Simulation summary

Q: What does PBEsol give for ZrO2 in P42/nmc, No. 137 (+0.5% uniaxial strain along [001])?
A: The calculated energy band gap is 4.02 eV.
Experimentally, unstrained ZrO2 (tetragonal, P42/nmc) has a band gap of 5.8 eV.

Task: estimate the PET-OMat-S (machine-learned potential) result for ScRuFe2O6 in R3.
Answer: minimum optical phonon frequency ω_min at the Γ point (imaginary modes negative) 172.4 cm⁻¹

Task: estimate the RPBE result for BaSrHf2O6 in Pmm2, No. 25.
Answer: heat of formation -3.19 eV atom⁻¹

Q: What does PET-MAD-S 1.6 (machine-learned potential) give for TiTaNbN3 in Pmm2, No. 25?
A: The GH is 226.5 GPa and the polycrystalline Young's modulus (Hill) is 531.7 GPa.

Task: estimate the r2SCAN result for Ba2FeTaO6 in P4/mmm.
Answer: magnetic moment per atom 0.47 μB/atom

Task: estimate the PBE result for AlSb in Pmmn, No. 59 (+1.6% biaxial strain in the (100) plane).
Answer: average volume per atom 24.1 Å3/atom
In the lab, unstrained AlSb (F-43m) shows a volume of 28.86 Å³/atom (diffraction).

Q: What does PBEsol give for Ni2GeSi in Pmn21, No. 31?
A: The average volume per atom is 12.5 Å3/atom.

Task: estimate the PBE result for high-temperature clinoenstatite (MgSiO3) in C2/c, No. 15 (+0.5% biaxial strain in the (010) plane).
Answer: lattice constant a 9.560 Å, lattice parameter b 8.908 Å, cell parameter along the c axis 5.082 Å, mass density 3.163 g cm⁻³, average nearest-neighbour interatomic distance 1.717 Å and minimum first-shell distance around O 1.606 Å
Measurements on unstrained MgSiO3 (enstatite, Pbca) find a density of 3.21 g/cm³ (specific gravity).